Relaxed structures from a DFT study of Ba on C's site in Si2CN4 (Aea2)

They can include metastable forms and reference structures, such as a clean host or a free molecule. Learned potentials proposed many of the starting structures, and made any amorphous part.

A periodic cell (1 Ba, 11 C, 48 N and 24 Si atoms, charge +4), relaxed in DD-RSH-CAM:
84
Lattice="10.9346 0 0 5.4673 -6.963 -7.2743 5.4673 6.963 -7.2743" pbc="T T T"
C 16.403 0.001 -14.338
N 10.882 -0.539 -13.337
N 10.984 0.533 -13.332
N 19.297 -1.205 -12.002
N 13.512 1.204 -11.999
N 13.861 -1.151 -11.869
C 13.703 0.028 -11.94
C 19.105 -0.028 -11.942
N 18.945 1.15 -11.871
Si 7.735 -4.108 -9.695
Si 13.139 -4.122 -9.701
Si 10.444 -2.8 -9.706
Si 15.839 -2.776 -9.732
Si 11.432 2.8 -9.705
Si 16.971 2.774 -9.73
Si 8.736 4.122 -9.7
Si 14.141 4.109 -9.695
N 10.775 -1.179 -9.48
C 10.937 0 -9.498
N 11.097 1.179 -9.476
N 16.264 -1.186 -9.403
C 16.405 -0.001 -9.437
N 16.547 1.184 -9.4
N 11.651 -3.774 -8.941
N 17.103 -3.759 -8.936
N 8.94 -3.187 -8.934
N 14.388 -3.22 -8.934
N 7.488 3.22 -8.934
N 12.937 3.186 -8.935
N 10.225 3.774 -8.943
N 15.706 3.757 -8.936
Si 11.502 -4.174 -7.274
Si 6.133 -3.507 -7.29
Si 8.856 -2.761 -7.281
Si 14.157 -2.803 -7.283
Si 7.72 2.801 -7.283
Si 13.017 2.76 -7.281
Si 15.744 3.503 -7.29
Si 10.372 4.175 -7.275
N 8.452 -1.159 -7.054
N 13.789 -1.192 -7.067
C 8.277 0.019 -7.089
C 13.596 -0.021 -7.088
N 8.093 1.191 -7.072
N 13.411 1.155 -7.058
N 11.155 -5.792 -7.047
N 10.715 5.795 -7.05
N 13.011 -3.807 -6.519
N 7.562 -3.654 -6.502
N 10.301 -3.196 -6.505
N 15.699 -3.103 -6.492
N 6.177 3.096 -6.491
N 11.574 3.2 -6.506
N 14.315 3.648 -6.503
N 8.864 3.808 -6.52
Si 13.156 -4.179 -4.854
Si 8.718 4.179 -4.854
Si 7.679 -4.129 -4.828
Si 4.933 -2.79 -4.78
Si 10.421 -2.846 -4.845
Si 6.007 2.789 -4.778
Si 11.454 2.848 -4.847
Si 14.195 4.128 -4.831
C 10.938 0.001 -4.731
N 10.752 -1.172 -4.582
C 5.47 0 -4.566
N 11.124 1.175 -4.58
N 5.292 -1.176 -4.545
N 5.647 1.177 -4.532
N 6.17 -3.761 -4.093
N 11.652 -3.767 -4.091
N 3.428 -3.213 -4.086
N 8.914 -3.192 -4.073
N 7.512 3.212 -4.086
N 12.961 3.192 -4.074
N 4.77 3.763 -4.095
N 10.223 3.768 -4.093
N 2.881 -1.165 -2.215
C 2.833 0.024 -2.227
C 8.108 -0.024 -2.224
N 2.522 1.185 -2.158
N 8.059 1.165 -2.218
N 8.419 -1.185 -2.149
Ba 10.937 0.001 -1.907

A periodic cell (1 Ba, 11 C, 48 N and 24 Si atoms, charge +3, net moment 1 μB), relaxed in DD-RSH-CAM:
84
Lattice="10.9346 0 0 5.4673 -6.963 -7.2743 5.4673 6.963 -7.2743" pbc="T T T"
C 16.398 0 -14.329
N 10.907 0.212 -13.761
N 19.308 -1.206 -12.005
C 19.133 -0.027 -11.956
C 13.685 0.006 -11.886
N 18.959 1.149 -11.883
N 13.505 1.185 -11.89
N 13.864 -1.172 -11.85
Si 7.715 -4.118 -9.678
Si 13.129 -4.127 -9.678
Si 10.42 -2.798 -9.685
Si 15.876 -2.841 -9.68
Si 16.971 2.739 -9.725
Si 11.425 2.805 -9.701
Si 8.731 4.111 -9.694
Si 14.143 4.097 -9.688
N 10.764 -1.175 -9.466
C 10.922 0.005 -9.488
N 11.079 1.185 -9.459
N 16.307 -1.229 -9.422
C 16.431 -0.046 -9.442
N 16.554 1.146 -9.403
N 17.09 -3.874 -8.92
N 11.634 -3.77 -8.929
N 8.912 -3.177 -8.92
N 14.387 -3.237 -8.917
N 7.488 3.195 -8.924
N 12.93 3.185 -8.923
N 15.705 3.724 -8.932
N 10.22 3.774 -8.926
Si 11.484 -4.163 -7.261
Si 8.782 -2.795 -7.251
Si 14.186 -2.82 -7.261
Si 7.717 2.787 -7.266
Si 13.019 2.754 -7.271
Si 15.742 3.503 -7.284
Si 10.367 4.169 -7.26
Si 6.044 -3.99 -7.207
N 13.817 -1.196 -7.061
C 13.612 -0.029 -7.084
N 13.415 1.148 -7.058
N 11.148 -5.793 -7.043
N 8.443 -1.173 -6.995
C 8.252 -0.002 -7.049
N 8.064 1.174 -7.047
N 10.715 5.792 -7.037
N 5.717 -5.642 -6.575
N 12.993 -3.794 -6.507
N 7.542 -3.725 -6.492
N 10.266 -3.21 -6.5
N 15.704 -3.146 -6.497
N 6.174 3.113 -6.477
N 11.576 3.199 -6.494
N 14.316 3.641 -6.49
N 8.864 3.793 -6.497
Si 7.675 -4.152 -4.822
Si 13.157 -4.18 -4.848
Si 10.411 -2.862 -4.843
Si 4.934 -2.802 -4.81
Si 6.002 2.789 -4.763
Si 11.454 2.837 -4.833
Si 14.194 4.127 -4.819
Si 8.726 4.162 -4.823
C 10.948 -0.018 -4.745
N 5.271 -1.176 -4.566
N 10.763 -1.192 -4.593
C 5.453 -0.002 -4.582
N 11.139 1.155 -4.613
N 5.628 1.177 -4.543
N 11.646 -3.786 -4.085
N 6.17 -3.749 -4.079
N 3.429 -3.216 -4.079
N 8.91 -3.205 -4.064
N 7.508 3.199 -4.066
N 12.958 3.195 -4.062
N 10.224 3.737 -4.061
N 4.766 3.763 -4.078
N 2.859 -1.185 -2.198
C 2.86 0.009 -2.23
C 8.113 -0.034 -2.21
N 2.609 1.179 -2.186
N 8.028 1.152 -2.2
N 8.431 -1.194 -2.148
Ba 10.973 -0.028 -1.907

A periodic cell (1 Ba, 11 C, 48 N and 24 Si atoms, charge +2), relaxed in DD-RSH-CAM with forces of up to 0.42 eV/Å left:
84
Lattice="10.9346 0 0 5.4673 -6.963 -7.2743 5.4673 6.963 -7.2743" pbc="T T T"
N 21.172 -0.065 -14.341
Ba 13.279 -0.009 -14.333
C 16.399 0.055 -14.348
N 19.399 -1.147 -11.935
C 19.132 0.016 -11.948
N 18.87 1.175 -11.933
N 13.834 -1.168 -11.751
N 13.492 1.187 -11.741
C 13.688 0.013 -11.628
Si 7.666 -4.087 -9.719
Si 13.136 -4.132 -9.665
Si 10.397 -2.791 -9.684
Si 15.885 -2.818 -9.667
Si 11.442 2.833 -9.675
Si 16.933 2.81 -9.707
Si 8.725 4.119 -9.729
Si 14.175 4.174 -9.675
N 16.272 -1.183 -9.467
N 10.708 -1.148 -9.479
C 10.894 0.029 -9.473
C 16.432 -0.002 -9.479
N 16.583 1.184 -9.458
N 11.084 1.206 -9.437
N 17.107 -3.794 -8.926
N 11.63 -3.724 -8.928
N 8.896 -3.199 -8.919
N 14.372 -3.182 -8.927
N 7.486 3.238 -8.918
N 12.95 3.217 -8.927
N 10.211 3.8 -8.924
N 15.697 3.76 -8.933
Si 5.983 -4.252 -7.252
Si 11.467 -4.07 -7.263
Si 8.716 -2.804 -7.252
Si 14.217 -2.796 -7.261
Si 7.675 2.822 -7.257
Si 13.088 2.81 -7.267
Si 15.813 3.985 -7.274
Si 10.381 4.181 -7.26
N 16.251 5.909 -7.154
C 13.671 0.015 -7.051
N 10.605 5.861 -7.058
N 11.102 -5.735 -7.046
N 8.304 -1.178 -7.022
N 13.932 -1.147 -7.034
C 8.169 0.008 -7.043
N 8.034 1.198 -7.023
N 13.413 1.181 -7.028
N 7.545 -3.859 -6.492
N 12.967 -3.722 -6.512
N 10.229 -3.157 -6.498
N 15.713 -3.242 -6.51
N 6.168 3.239 -6.488
N 11.603 3.253 -6.505
N 14.339 3.752 -6.503
N 8.845 3.869 -6.493
Si 13.12 -4.139 -4.858
Si 4.937 -2.829 -4.853
Si 7.672 -4.106 -4.785
Si 10.405 -2.771 -4.83
Si 5.983 2.802 -4.814
Si 11.455 2.846 -4.84
Si 8.726 4.127 -4.78
Si 14.2 4.17 -4.834
C 5.454 -0.012 -4.667
N 5.625 1.17 -4.658
N 5.271 -1.188 -4.631
N 10.731 -1.137 -4.594
C 10.934 0.036 -4.636
N 11.147 1.208 -4.625
N 6.16 -3.757 -4.07
N 11.628 -3.735 -4.084
N 3.439 -3.236 -4.096
N 8.9 -3.165 -4.065
N 7.49 3.189 -4.068
N 12.952 3.263 -4.093
N 4.763 3.767 -4.076
N 10.232 3.775 -4.067
C 2.763 0.02 -2.5
N 2.891 -1.159 -2.345
N 2.593 1.194 -2.347
C 8.192 0.018 -2.176
N 7.989 1.19 -2.155
N 8.399 -1.157 -2.141

A periodic cell (1 Ba, 11 C, 48 N and 24 Si atoms, net moment 2 μB), relaxed in DD-RSH-CAM:
84
Lattice="10.9346 0 0 5.4673 -6.963 -7.2743 5.4673 6.963 -7.2743" pbc="T T T"
Ba 12.917 -0.154 -14.37
C 16.361 0.067 -14.369
N 10.766 -0.73 -13.147
N 19.202 -1.218 -11.92
C 19.073 -0.035 -11.948
N 18.894 1.145 -11.923
N 13.886 -1.115 -11.777
N 13.509 1.236 -11.836
C 13.72 0.068 -11.719
Si 7.655 -4.057 -9.714
Si 13.145 -4.125 -9.683
Si 10.405 -2.79 -9.716
Si 15.885 -2.78 -9.675
Si 11.45 2.845 -9.707
Si 16.933 2.851 -9.695
Si 8.74 4.148 -9.749
Si 14.187 4.171 -9.677
N 10.743 -1.146 -9.526
N 16.152 -1.116 -9.491
C 10.905 0.034 -9.543
C 16.419 0.041 -9.482
N 11.068 1.215 -9.51
N 16.678 1.206 -9.438
N 11.639 -3.718 -8.941
N 17.131 -3.675 -8.945
N 8.915 -3.178 -8.936
N 14.376 -3.184 -8.94
N 12.947 3.213 -8.938
N 7.487 3.309 -8.923
N 10.219 3.802 -8.938
N 15.681 3.751 -8.937
Si 5.988 -4.301 -7.262
Si 11.472 -4.077 -7.275
Si 8.747 -2.756 -7.269
Si 14.223 -2.817 -7.267
Si 13.071 2.789 -7.276
Si 7.668 2.859 -7.265
Si 15.818 4.076 -7.258
Si 10.376 4.193 -7.272
N 11.061 -5.721 -7.066
N 13.825 -1.186 -7.052
N 8.437 -1.1 -7.104
C 13.564 -0.027 -7.089
C 8.289 0.079 -7.111
N 13.284 1.132 -7.086
N 8.158 1.266 -7.081
N 10.631 5.862 -7.084
N 16.05 5.726 -7.016
N 12.98 -3.767 -6.523
N 7.551 -3.688 -6.494
N 15.721 -3.162 -6.534
N 10.264 -3.126 -6.511
N 6.154 3.143 -6.51
N 11.583 3.249 -6.511
N 14.333 3.636 -6.498
N 8.841 3.902 -6.501
Si 13.138 -4.174 -4.863
Si 4.939 -2.813 -4.884
Si 14.181 4.131 -4.868
Si 7.683 -4.05 -4.841
Si 10.422 -2.777 -4.834
Si 5.992 2.809 -4.835
Si 11.441 2.853 -4.84
Si 8.726 4.183 -4.794
N 5.233 -1.168 -4.602
N 10.779 -1.145 -4.584
C 5.466 -0.001 -4.616
C 10.921 0.037 -4.635
N 5.689 1.17 -4.574
N 11.066 1.219 -4.636
N 6.177 -3.714 -4.088
N 11.645 -3.744 -4.09
N 3.448 -3.248 -4.108
N 8.92 -3.152 -4.07
N 7.495 3.231 -4.079
N 12.951 3.208 -4.107
N 4.745 3.743 -4.092
N 10.23 3.807 -4.079
C 2.792 0.057 -2.477
N 2.955 -1.125 -2.392
N 2.562 1.216 -2.302
N 8.342 -1.161 -2.197
C 8.182 0.019 -2.206
N 8 1.198 -2.187

A periodic cell (1 Ba, 11 C, 48 N and 24 Si atoms, charge -2), relaxed in DD-RSH-CAM:
84
Lattice="10.9346 0 0 5.4673 -6.963 -7.2743 5.4673 6.963 -7.2743" pbc="T T T"
C 16.41 0.025 -14.348
Ba 10.896 -0.088 -12.632
N 13.845 -1.1 -11.924
C 13.786 0.098 -11.948
N 13.607 1.275 -11.944
N 18.923 1.194 -11.802
C 19.05 -0.003 -11.629
N 19.282 -1.15 -11.45
Si 7.718 -4.009 -9.762
Si 13.198 -4.161 -9.698
Si 10.462 -2.837 -9.715
Si 15.913 -2.753 -9.692
N 10.925 1.195 -9.692
Si 11.435 2.829 -9.744
Si 16.938 2.892 -9.67
Si 8.743 4.247 -9.719
Si 14.165 4.109 -9.649
N 10.899 -1.185 -9.484
N 16.058 -1.068 -9.49
C 10.914 0.006 -9.545
C 16.381 0.077 -9.487
N 16.689 1.229 -9.453
N 17.202 -3.574 -8.973
N 12.943 3.075 -8.957
N 10.242 3.804 -8.959
N 11.697 -3.763 -8.928
N 8.98 -3.152 -8.934
N 14.422 -3.228 -8.945
N 7.506 3.322 -8.943
N 15.657 3.729 -8.888
N 12.664 0.785 -7.411
Si 6.084 -4.179 -7.306
Si 11.5 -4.126 -7.256
Si 14.252 -2.889 -7.266
Si 8.815 -2.711 -7.287
Si 13.003 2.459 -7.309
Si 7.675 2.917 -7.284
Si 10.431 4.167 -7.287
N 8.612 -1.034 -7.151
C 13.25 -0.242 -7.232
C 8.349 0.126 -7.151
N 5.915 -5.741 -7.133
N 8.11 1.291 -7.12
Si 15.556 3.733 -7.146
N 10.799 5.805 -7.059
N 11.073 -5.753 -7.041
N 13.797 -1.277 -7.033
N 13.016 -3.834 -6.499
N 7.562 -3.522 -6.505
N 10.309 -3.128 -6.5
N 15.761 -3.123 -6.541
N 6.188 3.208 -6.502
N 11.613 3.188 -6.537
N 8.906 3.86 -6.523
N 14.395 2.689 -6.44
N 14.937 5.07 -6.381
Si 14.307 4.161 -5.07
Si 7.707 -4.029 -4.904
Si 4.955 -2.783 -4.892
Si 13.152 -4.151 -4.81
Si 10.427 -2.74 -4.823
Si 6.056 2.818 -4.838
Si 11.516 2.904 -4.844
Si 8.771 4.206 -4.847
N 5.301 -1.156 -4.59
N 10.754 -1.094 -4.604
C 5.554 0.008 -4.613
C 10.947 0.086 -4.608
N 5.832 1.163 -4.579
N 11.133 1.261 -4.574
N 13.008 3.322 -4.151
N 6.186 -3.737 -4.122
N 11.649 -3.688 -4.065
N 3.456 -3.169 -4.099
N 8.925 -3.143 -4.064
N 7.561 3.247 -4.084
N 4.82 3.723 -4.077
N 10.275 3.863 -4.103
N 2.629 1.286 -2.367
C 2.787 0.113 -2.306
N 8.265 -1.223 -2.19
N 2.977 -1.073 -2.234
C 8.166 -0.036 -2.219
N 8.03 1.151 -2.238

A periodic cell (1 Ba, 11 C, 48 N and 24 Si atoms), relaxed in DD-RSH-CAM with forces of up to 0.20 eV/Å left:
84
Lattice="10.9346 0 0 5.4673 -6.963 -7.2743 5.4673 6.963 -7.2743" pbc="T T T"
C 16.363 0.061 -14.371
Ba 12.99 -0.006 -14.337
N 10.783 -0.681 -13.326
C 19.053 -0.014 -11.916
N 18.873 1.165 -11.936
N 19.178 -1.196 -11.84
N 13.855 -1.116 -11.755
N 13.517 1.246 -11.76
C 13.705 0.07 -11.673
Si 7.644 -4.06 -9.735
Si 13.139 -4.124 -9.685
Si 10.396 -2.788 -9.72
Si 15.875 -2.782 -9.685
Si 11.44 2.85 -9.706
Si 16.938 2.831 -9.712
Si 8.721 4.149 -9.747
Si 14.191 4.172 -9.672
N 10.722 -1.141 -9.526
N 16.138 -1.125 -9.496
C 10.898 0.037 -9.533
C 16.417 0.028 -9.502
N 11.079 1.216 -9.492
N 16.687 1.189 -9.472
N 17.127 -3.667 -8.955
N 11.632 -3.716 -8.949
N 8.908 -3.199 -8.942
N 14.367 -3.182 -8.944
N 12.932 3.241 -8.938
N 7.485 3.278 -8.93
N 15.673 3.699 -8.941
N 10.204 3.803 -8.941
Si 5.948 -4.289 -7.271
Si 11.462 -4.078 -7.283
Si 8.728 -2.779 -7.273
Si 14.205 -2.792 -7.276
Si 7.67 2.828 -7.271
Si 13.064 2.823 -7.276
Si 15.831 3.967 -7.263
Si 10.357 4.193 -7.275
N 11.056 -5.724 -7.082
N 13.787 -1.162 -7.079
N 8.414 -1.126 -7.107
C 13.575 0.007 -7.095
C 8.301 0.057 -7.121
N 8.213 1.248 -7.096
N 13.349 1.179 -7.073
N 10.646 5.854 -7.073
N 5.563 5.525 -6.984
N 7.538 -3.719 -6.489
N 12.967 -3.75 -6.531
N 10.246 -3.142 -6.514
N 15.705 -3.124 -6.539
N 6.135 3.013 -6.516
N 11.57 3.251 -6.517
N 14.317 3.714 -6.512
N 8.824 3.896 -6.503
Si 13.125 -4.157 -4.874
Si 4.922 -2.806 -4.883
Si 14.185 4.179 -4.866
Si 7.669 -4.053 -4.827
Si 10.407 -2.767 -4.843
Si 5.986 2.78 -4.819
Si 11.44 2.862 -4.846
Si 8.712 4.187 -4.799
N 5.223 -1.17 -4.571
N 10.762 -1.134 -4.616
C 5.454 -0.005 -4.554
C 10.918 0.048 -4.646
N 11.079 1.227 -4.629
N 5.676 1.165 -4.469
N 6.157 -3.716 -4.09
N 11.632 -3.73 -4.099
N 3.433 -3.241 -4.111
N 8.902 -3.129 -4.072
N 7.49 3.223 -4.084
N 12.953 3.229 -4.126
N 4.753 3.766 -4.108
N 10.221 3.811 -4.09
C 2.754 0.047 -2.488
N 2.922 -1.132 -2.386
N 2.533 1.212 -2.35
C 8.219 0.025 -2.181
N 8.004 1.197 -2.19
N 8.428 -1.149 -2.132

A periodic cell (1 Ba, 11 C, 48 N and 24 Si atoms), relaxed in DD-RSH-CAM with forces of up to 0.13 eV/Å left:
84
Lattice="10.9346 0 0 5.4673 -6.963 -7.2743 5.4673 6.963 -7.2743" pbc="T T T"
C 16.367 0.062 -14.368
Ba 12.982 -0.021 -14.344
N 10.74 -0.656 -13.295
N 19.175 -1.199 -11.852
C 19.062 -0.015 -11.926
N 18.895 1.165 -11.942
N 13.861 -1.118 -11.766
N 13.511 1.241 -11.77
C 13.705 0.067 -11.682
Si 7.65 -4.059 -9.73
Si 13.137 -4.127 -9.688
Si 10.399 -2.788 -9.72
Si 15.877 -2.785 -9.682
Si 16.939 2.829 -9.708
Si 11.438 2.853 -9.705
Si 8.723 4.147 -9.745
Si 14.194 4.169 -9.668
N 10.723 -1.141 -9.52
N 16.129 -1.126 -9.489
C 10.899 0.038 -9.53
C 16.418 0.025 -9.5
N 11.079 1.217 -9.493
N 16.698 1.184 -9.476
N 17.129 -3.669 -8.956
N 11.633 -3.715 -8.947
N 8.912 -3.193 -8.941
N 14.369 -3.189 -8.944
N 12.932 3.235 -8.939
N 7.486 3.279 -8.928
N 15.676 3.697 -8.937
N 10.205 3.805 -8.937
Si 5.953 -4.291 -7.273
Si 11.467 -4.076 -7.282
Si 8.731 -2.78 -7.272
Si 14.21 -2.796 -7.277
Si 7.667 2.828 -7.269
Si 13.073 2.822 -7.277
Si 15.836 4 -7.261
Si 10.36 4.192 -7.271
N 11.07 -5.725 -7.075
N 13.789 -1.167 -7.08
N 8.407 -1.128 -7.101
C 13.578 0.003 -7.097
C 8.294 0.054 -7.114
N 8.202 1.245 -7.089
N 13.354 1.175 -7.075
N 10.635 5.858 -7.073
N 5.464 5.577 -7.006
N 7.543 -3.724 -6.491
N 12.972 -3.75 -6.529
N 10.25 -3.14 -6.514
N 15.71 -3.129 -6.536
N 6.135 3.031 -6.517
N 11.577 3.252 -6.519
N 14.322 3.711 -6.508
N 8.824 3.894 -6.503
Si 13.129 -4.157 -4.871
Si 4.924 -2.806 -4.881
Si 14.182 4.171 -4.864
Si 7.672 -4.052 -4.827
Si 10.411 -2.772 -4.841
Si 5.986 2.786 -4.825
Si 11.442 2.859 -4.848
Si 8.718 4.182 -4.798
N 5.22 -1.167 -4.584
N 10.766 -1.138 -4.613
C 5.452 -0.002 -4.566
C 10.922 0.043 -4.646
N 11.082 1.223 -4.633
N 5.675 1.167 -4.483
N 6.16 -3.715 -4.089
N 11.634 -3.736 -4.097
N 3.434 -3.239 -4.109
N 8.907 -3.134 -4.069
N 7.489 3.227 -4.085
N 12.953 3.22 -4.122
N 4.753 3.765 -4.106
N 10.225 3.806 -4.086
C 2.76 0.047 -2.484
N 2.923 -1.133 -2.379
N 2.543 1.212 -2.339
C 8.215 0.022 -2.186
N 7.993 1.193 -2.197
N 8.425 -1.151 -2.139

A periodic cell (1 Ba, 11 C, 48 N and 24 Si atoms, charge -2), relaxed in DD-RSH-CAM with forces of up to 0.12 eV/Å left:
84
Lattice="10.9346 0 0 5.4673 -6.963 -7.2743 5.4673 6.963 -7.2743" pbc="T T T"
C 16.405 -0.001 -14.362
N 13.896 -1.159 -11.847
C 13.722 0.03 -11.758
C 19.09 -0.03 -11.756
N 18.92 1.159 -11.849
N 19.24 -1.198 -11.612
N 13.569 1.198 -11.617
Si 7.746 -4.008 -9.752
Si 10.477 -2.822 -9.768
Si 11.399 2.822 -9.768
Si 14.129 4.007 -9.751
Si 13.181 -4.192 -9.706
Si 15.902 -2.824 -9.684
C 10.938 -0.001 -9.661
Si 16.906 2.826 -9.683
Si 8.694 4.192 -9.705
N 10.966 -1.195 -9.647
N 10.91 1.194 -9.649
C 16.403 0.001 -9.46
N 16.159 -1.165 -9.438
N 16.648 1.167 -9.432
N 11.686 -3.786 -8.946
N 17.17 -3.712 -8.917
N 14.413 -3.276 -8.932
N 8.987 -3.115 -8.948
N 12.889 3.113 -8.949
N 7.46 3.277 -8.931
N 15.64 3.716 -8.915
N 10.189 3.782 -8.946
N 9.092 -0.868 -7.37
N 12.781 0.866 -7.377
Si 11.495 -4.151 -7.274
Si 14.203 -2.879 -7.272
Si 8.921 -2.554 -7.313
Si 12.955 2.551 -7.313
Si 7.672 2.88 -7.272
Si 10.381 4.148 -7.274
Si 6.248 -3.786 -7.167
C 13.263 -0.209 -7.233
C 8.609 0.207 -7.232
Si 15.624 3.788 -7.164
N 11.075 -5.781 -7.07
N 13.706 -1.298 -7.062
N 8.163 1.295 -7.066
N 10.8 5.778 -7.074
N 13.018 -3.88 -6.514
N 10.331 -3.156 -6.515
N 15.709 -3.07 -6.528
N 6.166 3.073 -6.527
N 11.545 3.154 -6.514
N 8.859 3.877 -6.513
N 6.56 -5.209 -6.358
N 7.574 -2.988 -6.443
N 14.302 2.981 -6.442
N 15.309 5.21 -6.357
Si 7.476 -4.277 -5.109
Si 14.398 4.276 -5.109
Si 13.12 -4.187 -4.82
Si 4.889 -2.773 -4.841
Si 10.35 -2.849 -4.819
Si 6.051 2.775 -4.841
Si 11.525 2.844 -4.819
Si 8.757 4.186 -4.82
N 10.702 -1.175 -4.559
C 5.47 0.001 -4.562
C 10.938 -0.002 -4.597
N 11.173 1.171 -4.557
N 5.082 -1.122 -4.531
N 5.858 1.125 -4.523
N 11.616 -3.768 -4.074
N 6.137 -3.653 -4.095
N 8.868 -3.292 -4.12
N 3.381 -3.181 -4.088
N 7.56 3.182 -4.089
N 13.008 3.291 -4.121
N 4.804 3.657 -4.095
N 10.26 3.764 -4.075
N 8.33 -1.255 -2.256
C 8.178 -0.077 -2.26
C 2.76 0.077 -2.257
N 2.605 1.254 -2.256
N 2.836 -1.123 -2.168
N 8.11 1.123 -2.17
Ba 10.918 0.009 -0.435

A periodic cell (12 C, 48 N and 24 Si atoms), relaxed in HSE06 with forces of up to 0.10 eV/Å left:
84
Lattice="10.9346 0 0 5.4673 -6.963 -7.2743 5.4673 6.963 -7.2743" pbc="T T T"
C 10.931 0.006 -14.315
C 16.403 -0.001 -14.315
N 13.856 -1.187 -11.862
N 19.296 -1.188 -11.865
C 13.67 -0.002 -11.894
C 19.135 0 -11.891
N 13.485 1.182 -11.876
N 18.973 1.188 -11.866
Si 7.676 -4.15 -9.695
Si 13.14 -4.146 -9.701
Si 10.407 -2.82 -9.694
Si 15.874 -2.824 -9.696
Si 11.464 2.817 -9.695
Si 16.93 2.812 -9.695
Si 8.728 4.143 -9.697
Si 14.197 4.145 -9.695
C 10.937 -0.004 -9.469
C 16.402 -0.006 -9.471
N 11.093 1.184 -9.457
N 16.546 1.184 -9.451
N 10.781 -1.192 -9.431
N 16.257 -1.197 -9.44
N 11.627 -3.787 -8.944
N 17.096 -3.787 -8.946
N 8.893 -3.18 -8.943
N 14.359 -3.185 -8.945
N 7.509 3.177 -8.946
N 12.979 3.176 -8.945
N 10.241 3.778 -8.946
N 15.712 3.782 -8.947
Si 5.995 -4.142 -7.27
Si 11.471 -4.148 -7.268
Si 8.733 -2.821 -7.267
Si 14.202 -2.815 -7.272
Si 7.667 2.813 -7.272
Si 13.141 2.82 -7.27
Si 10.402 4.143 -7.272
Si 15.873 4.151 -7.274
N 5.617 -5.768 -7.009
N 11.134 -5.782 -7.004
N 8.377 -1.192 -6.989
N 13.824 -1.185 -7.036
C 8.2 -0.007 -7.04
C 13.668 0.004 -7.045
N 8.024 1.178 -7.04
N 13.508 1.192 -7.003
N 5.31 5.78 -7.021
N 10.736 5.781 -7.029
N 7.511 -3.785 -6.521
N 12.983 -3.778 -6.519
N 10.247 -3.189 -6.52
N 15.717 -3.169 -6.521
N 6.155 3.186 -6.522
N 11.63 3.191 -6.522
N 8.892 3.77 -6.521
N 14.361 3.786 -6.521
Si 11.469 2.815 -4.851
Si 7.669 -4.146 -4.845
Si 13.141 -4.144 -4.845
Si 4.938 -2.814 -4.846
Si 10.406 -2.821 -4.845
Si 6 2.82 -4.847
Si 8.737 4.143 -4.847
Si 14.2 4.146 -4.845
N 5.288 -1.182 -4.584
N 10.766 -1.192 -4.577
C 5.464 0.003 -4.617
C 10.936 -0.005 -4.622
N 5.639 1.189 -4.598
N 11.105 1.182 -4.617
N 6.157 -3.777 -4.094
N 11.626 -3.785 -4.095
N 3.426 -3.181 -4.096
N 8.894 -3.188 -4.094
N 7.51 3.19 -4.098
N 12.981 3.179 -4.096
N 4.78 3.782 -4.095
N 10.249 3.773 -4.095
N 2.893 -1.191 -2.168
N 8.361 -1.19 -2.157
C 2.736 -0.003 -2.191
C 8.203 -0.002 -2.198
N 2.578 1.185 -2.164
N 8.043 1.186 -2.19

A periodic cell (12 C, 48 N and 24 Si atoms), relaxed in DD-RSH-CAM:
84
Lattice="10.9346 0 0 5.4673 -6.963 -7.2743 5.4673 6.963 -7.2743" pbc="T T T"
C 10.934 0.005 -14.337
C 16.401 0.005 -14.335
N 13.872 -1.169 -11.885
N 19.331 -1.175 -11.889
C 13.67 0.006 -11.911
C 19.136 0.001 -11.909
N 13.466 1.18 -11.895
N 18.94 1.176 -11.889
Si 7.672 -4.14 -9.679
Si 13.14 -4.143 -9.682
Si 10.409 -2.816 -9.682
Si 15.872 -2.813 -9.681
Si 11.462 2.821 -9.684
Si 16.932 2.821 -9.683
Si 14.198 4.147 -9.681
Si 8.73 4.151 -9.683
N 10.753 -1.176 -9.468
N 16.205 -1.171 -9.461
C 10.935 0.002 -9.491
C 16.402 0.004 -9.483
N 11.117 1.18 -9.475
N 16.599 1.179 -9.464
N 11.636 -3.761 -8.922
N 17.103 -3.755 -8.924
N 8.903 -3.194 -8.924
N 14.37 -3.202 -8.923
N 7.499 3.212 -8.923
N 12.967 3.203 -8.926
N 10.232 3.762 -8.923
N 15.701 3.761 -8.923
Si 5.998 -4.141 -7.257
Si 11.465 -4.142 -7.254
Si 8.731 -2.813 -7.256
Si 14.198 -2.814 -7.258
Si 7.673 2.822 -7.258
Si 13.139 2.82 -7.258
Si 15.872 4.149 -7.257
Si 10.404 4.15 -7.257
C 8.205 0.004 -7.063
C 13.664 0.003 -7.062
N 8.016 1.18 -7.06
N 5.653 -5.781 -7.04
N 11.13 -5.783 -7.032
N 8.394 -1.173 -7.025
N 13.849 -1.174 -7.045
N 13.476 1.18 -7.038
N 10.737 5.793 -7.048
N 16.214 5.79 -7.044
N 7.501 -3.756 -6.5
N 12.97 -3.757 -6.499
N 10.235 -3.197 -6.498
N 15.702 -3.197 -6.501
N 6.17 3.207 -6.499
N 11.637 3.211 -6.498
N 8.902 3.764 -6.498
N 14.369 3.761 -6.498
Si 7.67 -4.139 -4.834
Si 13.138 -4.145 -4.833
Si 4.933 -2.813 -4.834
Si 10.405 -2.815 -4.83
Si 6.002 2.821 -4.832
Si 11.465 2.821 -4.832
Si 14.199 4.146 -4.831
Si 8.734 4.152 -4.831
N 5.252 -1.168 -4.616
N 10.746 -1.175 -4.604
C 5.468 0.004 -4.637
C 10.934 0.003 -4.636
N 5.684 1.176 -4.618
N 11.121 1.179 -4.628
N 11.636 -3.758 -4.075
N 6.169 -3.747 -4.074
N 3.433 -3.205 -4.073
N 8.901 -3.201 -4.073
N 7.503 3.212 -4.073
N 12.969 3.202 -4.073
N 4.766 3.757 -4.074
N 10.236 3.764 -4.073
N 2.93 -1.169 -2.201
N 8.386 -1.177 -2.183
C 2.736 0.006 -2.213
C 8.2 0 -2.214
N 2.542 1.183 -2.184
N 8.013 1.177 -2.204
